FeNiB2 (space group Pmc21), 1 + 1 superlattice by GGA-PBEsol (remark: doubtful: the average over energy may be far from the value at the Fermi level itself, and can even change the other way) -> electronic density of states near the Fermi level (within about 0.4 eV) 0.404 states/eV per atom
orthorhombic Au4 Cs1 K1 Na2 (space group Pmmm, #47), superlattice with a 2 + 2 repeat by GGA-PBEsol (remark: doubtful: the k-mesh, or the interpolation on it, may be too coarse) -> electronic density of states near the Fermi level (within about 0.4 eV) 0.135 states/eV per atom
monoclinic C2 Hf1 Mo1 N2 Zr2 (space group Cm, #8), superlattice with a 1 + 1 repeat by r²SCAN -> electronic density of states near the Fermi level (within about 0.4 eV) 0.409 states/eV per atom
trigonal AgGaO2 (silver gallium oxide) (space group P3m1, #156) by LDA -> electronic density of states near the Fermi level (within about 0.4 eV) 0.173 states/eV per atom
orthorhombic Ge4 Nb1 Ti2 Zr1 (space group Pmmm, #47), superlattice with a 1 + 1 repeat by GGA-PBE -> electronic density of states near the Fermi level (within about 0.4 eV) 0.553 states/eV per atom
hexagonal Au2 Pd1 Pt1 (space group P-6m2, #187), superlattice with a 4 + 4 repeat by LDA -> electronic density of states near the Fermi level (within about 0.4 eV) 0.641 states/eV per atom
trigonal Co2 Cu1 Ni2 Pd1 (space group P3m1, #156), superlattice with a 1 + 1 repeat by RPBE -> electronic density of states near the Fermi level (within about 0.4 eV) 1.144 states/eV per atom, degree of spin polarisation around E_F -66.89 %, maximum spin magnetic moment on a single atom 1.871 μB
cubic Mo (molybdenum) (space group Im-3m, #229) by GGA-PBE -> electronic density of states near the Fermi level (within about 0.4 eV) 0.663 states/eV per atom, direction-averaged ω_p 8.538 eV, ρ × λ (directional average) 6.096 10⁻¹⁶ Ω m² [experiment: plasma energy 7.5 eV; Mo (Im-3m): product of resistivity and mean free path 6.2 10⁻¹⁶ Ω m² (film, 295 K, by Fuchs' model, Fuchs-Sondheimer fit of resistivity against thickness)]
trigonal Al1 In1 N2 Ti4 (space group P-3m1, #164), superlattice with a 2 + 2 repeat by GGA-PBEsol -> electronic density of states near the Fermi level (within about 0.4 eV) 0.472 states/eV per atom
monoclinic C1 N3 Zr4 (space group C2/m, #12) by LDA -> electronic density of states near the Fermi level (within about 0.4 eV) 0.296 states/eV per atom
orthorhombic C2 N2 Nb1 Ta1 W2 (space group Pmm2, #25), superlattice with a 1 + 1 repeat by SCAN -> electronic density of states near the Fermi level (within about 0.4 eV) 0.121 states/eV per atom
monoclinic Ag1 Co2 Cu1 Sn4 (space group P2/m, #10) by GGA-PBE -> electronic density of states near the Fermi level (within about 0.4 eV) 0.714 states/eV per atom